formula & symmetry & case & functional & remark & result & observed \\
\hline
alpha-V2O5 & - & +4.5% uniaxial strain along [010], other dimensions held & evGW0@r2SCAN & - & calculated band gap 4.0 eV & unstrained V2O5 (Pmmn): band gap 2.23 eV \\
CaAuSb & P6_3mc, hexagonal & +2.4% uniaxial strain along [1-100] & DFT (r2SCAN) & - & lattice constant a 4.722 Å; lattice constant c 7.976 Å; density 7.874 g/cm³; mean distance to the nearest neighbour 2.884 Å; shortest distance from Au to its first shell of neighbours 2.744 Å; mean transverse strain -0.987 % & - \\
Ca3Al2As4 & C2/c, monoclinic & -2.4% biaxial strain in the (010) plane & hybrid DFT (HSE06) & - & calculated band gap 1.6 eV & - \\
FeIn3 & P42/mnm & - & DFT (r2SCAN) & doubtful: a missing or small moment may come from starting with too little spin, or none; without LO-TO splitting & highest zone-center phonon 263 cm-1 & - \\
ordered Mg0.5Cd0.5S0.5Se0.5 & P3m1, trigonal & +3% biaxial strain in the (0001) plane, other dimensions held & DFT (LDA) & - & energy relative to the unstrained cell 17.11 meV/atom; mean in-plane stress, positive in tension 3.394 GPa & - \\
Sc4Au3In & R-3m, rhombohedral & +1% biaxial strain in the (10-10) plane & DFT (r2SCAN) & - & lowest optical phonon at the zone centre (negative if imaginary) 13.52 cm⁻¹ & - \\
CaCdGe & P4/nmm, tetragonal & on the lattice of CaMgGe & HSEsol & without LO-TO splitting & highest zone-center phonon 191 cm-1 & - \\
MoCr7 & I4/mmm & - & SCAN+rVV10 & - & density of states within about 0.2 eV of the Fermi level 0.602 states/eV per atom & - \\
BaEu4Cd & P4/mmm, tetragonal & - & DFT-PBEsol & - & volume 37 Å³/atom & - \\
NbPt3 & Pm-3m, cubic & on the lattice of NbCo3 & DFT-PBEsol & without LO-TO splitting & highest zone-center phonon 348 cm-1 & - \\
Cr6O & P-31m, trigonal & - & DFT (r2SCAN) & - & formation energy 0.1 eV/atom & - \\
AgSO4 & P-1, triclinic & - & OFR2 & - & formation energy -0.9 eV/atom & - \\
CoTe & P6_3/mmc, hexagonal & - & PBEsol+DMFT & - & largest lasting moment of a d shell in the paramagnet 0.321 μB; largest instantaneous moment of a d shell 1.402 μB; mass enhancement of the quasiparticles 1.613 & - \\
PtS & P42/mmc & -4.5% biaxial strain in the (100) plane, other dimensions held & DFT (r2SCAN) & - & mean distance to the nearest neighbour 2.242 Å; shortest distance from Pt to its first shell of neighbours 2.237 Å; longest distance from Pt to its first shell of neighbours 2.258 Å & - \\
RbIO3 & Pmn21 & on the lattice of CsIO3 & DFT (r2SCAN) & - & median energy of the optical transitions 8.141 eV & - \\
Sr2HgGe & Fm-3m, cubic & - & DFT (r2SCAN) & without LO-TO splitting & highest zone-center phonon 122 cm-1 & - \\
KN3 & R-3m, rhombohedral & - & PET-OMat-S (machine-learned potential) & - & volume 21 Å³/atom & KN3 (I4/mcm): volume 16.62 Å³/atom (diffraction) \\
HgAsP & R3m & - & DFT (r2SCAN) & - & volume 26 Å³/atom & - \\
ordered In0.75Al0.25As & R3m, rhombohedral & +1.6% uniaxial strain along [11-20] & DFT (r2SCAN) & - & lowest optical phonon at the zone centre (negative if imaginary) 38.03 cm⁻¹ & - \\
MoWReS5Te & Cm, monoclinic & - & r2SCAN+D3(BJ) & - & mean distance from Mo to its 6 nearest neighbours 2.467 Å; mean distance from W to its 6 nearest neighbours 2.410 Å & - \\
ordered Mg0.25Cd0.75Se0.25Te0.75 & Pmm2, orthorhombic & -1% uniaxial strain along [010] & DFT-PBEsol & - & calculated smallest direct gap 0.806 eV & - \\
PdNiCl6 & R-3, rhombohedral & - & DFT (r2SCAN) & not the ground state & density 3.819 g/cm³; mean distance to the nearest neighbour 2.360 Å; lattice constant a 5.938 Å; lattice constant c 16.14 Å; mean distance from the Cl site to its 2 nearest neighbours 2.369 Å & - \\
Zn2PBr & P-4m2, tetragonal & - & TASK & - & calculated band gap 2.7 eV & - \\
ordered InTe0.5S0.5 & Pmn2_1, orthorhombic & -1% uniaxial strain along [001] & DFT (LDA) & - & calculated smallest direct gap 1.062 eV & - \\
NbRuNiCu & P-1, triclinic & - & HSE12s & - & volume 13 Å³/atom & - \\
TiAuAl & F-43m, cubic & - & DFT (LDA) & - & calculated smallest direct gap 0.763 eV & - \\
ordered Zn0.5Cd0.5SnSb2 & I-4, tetragonal & - & DFT-PBEsol & - & lowest optical phonon at the zone centre (negative if imaginary) 36.92 cm⁻¹ & - \\
La3Y2LuSb3P3 & Cm & - & DFT (r2SCAN) & without LO-TO splitting & highest zone-center phonon 244 cm-1 & - \\
Hf3CN2 & I4/mmm, tetragonal & - & DFT-PBEsol & - & formation energy -1.6 eV/atom & - \\
InP & P6_3/mmc, hexagonal & at 2 GPa & DFT-PBEsol & - & density of states within about 0.2 eV of the Fermi level 0.351 states/eV per atom; mean Fermi velocity 6.785 10⁵ m/s & - \\
B2 ScZn & Pm-3m & - & DFT-PBEsol & - & elastic constant C44 72.86 GPa; Poisson's ratio (Hill average) 0.260; longitudinal speed of sound in a polycrystal 5.379 km/s; transverse speed of sound in a polycrystal 3.065 km/s; elastic Debye temperature 386.7 K & - \\
delafossite CuAlO2 & R-3m, rhombohedral & +2% uniaxial strain along [0001], other dimensions held & AM05 & - & energy relative to the unstrained cell 6.332 meV/atom; uniaxial stress, positive in tension 10.69 GPa & - \\